Computed values

At the r2SCAN+rVV10 level, Rb2NaTlCl6 in Fm-3m shows a mean atomic volume of 28.7 Å^3/atom.

When Cd2B2O5 (P-1) is measured, the volume is 11.68 Å³/atom (293 K, diffraction). At the r2SCANh level, Cd2B2O5 in P-1 shows a mean atomic volume of 11.6 Å^3/atom.

According to r²SCAN, Mn₃HF₅ in Pmn2₁ (remark: the magnetic order is undecided) has a maximum magnetic moment on an individual atom of 4.03 Bohr magnetons, a saturation magnetisation μ_0M_s of 0.00 T and an energy advantage of parallel spin alignment over the best alternative arrangement of -44 meV per magnetic atom.

When CoBr2 (P-3m1) is measured, the density is 4.9 g/cm³. At the r2SCAN+U+rVV10 level, CoBr₂ in I-42d shows a theoretical density of 4.24 g/cm^3 and an E_hull (compound itself excluded from the hull) of 49 meV/atom.

According to r²SCAN, ordered CuHf₀.₅Zr₀.₅Se₂ in Fmm2 has a maximum magnetic moment on an individual atom of 0.60 Bohr magnetons, a saturation magnetisation μ_0M_s of 0.12 T, a Fermi-level spin polarization magnitude of 93 % and an energy advantage of parallel spin alignment over the best alternative arrangement of 16 meV per magnetic atom.

According to r²SCAN, RbV₂O₄ in I4/mmm has a total magnetic moment per atom of 0.00 Bohr magnetons per atom.

At the r²SCAN level, Mn₂Cu₃Be₃ in I4/mmm shows a maximum magnetic moment on an individual atom of 3.41 Bohr magnetons, a saturation magnetisation μ_0M_s of 0.00 T, a Fermi-level spin polarization magnitude of 0.0 % and an energy advantage of parallel spin alignment over the best alternative arrangement of -120 meV per magnetic atom.

As measured, BiNbO4 (phase not stated) has a band gap of 3.5 eV. At the HSE06 level, BiNbO₄ in Cmc2₁ shows a calculated energy band gap of 3.62 eV.

In the lab, Ba2TiGe2O8 (P4bm) shows a density of 4.89 g/cm³ (fresnoite type, powder, X-ray). According to r2SCAN+rVV10, fresnoite-type Ba₂TiGe₂O₈ in P4bm has a theoretical density of 4.88 g/cm^3, an E_hull (compound itself excluded from the hull) of 25 meV/atom and a cohesive energy of 5.84 eV/atom.

According to r2SCANh, Lu2S2ICl in P2/c has a calculated energy band gap of 3.89 eV.

At the r²SCAN level, Li2ZrO3 in C2/m shows a mean atomic volume of 10.3 Å^3/atom.

At the r2SCAN+rVV10 level, 1T-Ta2CS2 in P-3m1 shows a total magnetic moment per atom of 0.00 Bohr magnetons per atom.

According to r2SCAN+U, LiCo₂O₄ in P2/c has a theoretical density of 4.74 g/cm^3 and an E_hull (compound itself excluded from the hull) of 55 meV/atom.

At the r²SCAN level, YNi₃Al₂ in P6/mmm shows a mean atomic volume of 14.7 Å^3/atom.

In experiments on BaAg2GeS4 (I-42m), the density is 4.93 g/cm³ (tetragonal, calculated from X-ray cell). According to HSE06, BaAg₂GeS₄ in I-42m has a calculated Eg^dir of 2.23 eV, a theoretical density of 4.80 g/cm^3 and an E_hull (compound itself excluded from the hull) of -44 meV/atom.

According to r2SCAN+U, Fe₃Cr₃O₈ in R-3m has a splitting (bipolar) of 0.08 eV.

At the a learned potential, in random cells that it relaxed and DFT didn't level, Mg₂Ni₅In₃ in R-3m (pair: In Mg) shows a chemical ordering energy from an ML potential on its own optimized structures, without DFT reoptimization of 27 meV/atom.

As measured, KBi2CuS4 (Cmc21) has a volume of 24.71 Å³/atom (diffraction). According to PBE, KBi₂CuS₄ in Cmc2₁ has a mean atomic volume of 25.6 Å^3/atom.

At the r2SCANh level, TlNbO3 in P4mm shows a mean atomic volume of 16.1 Å^3/atom.

At the PBE level, Pb₂SbF₇ in C2/c shows a mean atomic volume of 18.1 Å^3/atom.

At the r²SCAN level, K₂FeO₃ in Cmcm shows an energy advantage of parallel spin alignment over the best alternative arrangement of -0.9 meV per magnetic atom.

According to r2SCAN+U, MnSO4 in P-1 has a calculated energy band gap of 4.94 eV.

According to r²SCAN, NaYb₄O₄F in I4/m has a theoretical density of 9.59 g/cm^3, a cohesive energy of 5.17 eV/atom and a N(EF) of 0.254 per eV per atom.

According to r2SCAN+U, Fe6O5Cl8 in C2/m has a calculated Eg^dir of 1.74 eV.

At the r2SCAN+rVV10 level, Li₃YI₆ in R-3 shows a ΔEf of -1.46 eV/atom.

According to PBE, Na₄Fe₃As₄ in P-42m has a total magnetic moment per atom of 0.16 Bohr magnetons per atom.

According to PBE linear response, mean field, Co₂HfSi in Fm-3m (transition: Curie) has a MFA Curie temperature from linear-response Jij of 747 K.

At the r²SCAN level, CaEuOTe in P4/nmm shows a mean atomic volume of 24.1 Å^3/atom.

According to vdW-DF-cx, La2GeBr2 in R-3m has a calculated Eg^dir of 0.43 eV.

At the r2SCAN+rVV10 level, Cs₂BaSnTe₄ in I-42m shows a ΔEf of -1.16 eV/atom.

According to r2SCAN with spin-orbit coupling, TiAuAl in F-43m has a spin splitting at the top of the valence band with the r2SCAN meta-GGA of 7 meV, a r2SCAN spin splitting at the conduction band minimum of 7 meV, a Rashba parameter at the conduction band minimum (r2SCAN) of 0.22 eV Å, a fraction of the CBM spin texture along a single axis (r2SCAN) of 50 % and an overall weight of one spin axis in the CB-edge spin texture with the r2SCAN meta-GGA of 33 %.

At the r²SCAN level, CsMnHO in Ima2 shows a theoretical density of 4.50 g/cm^3, an E_hull (compound itself excluded from the hull) of 18 meV/atom and a cohesive energy of 3.34 eV/atom.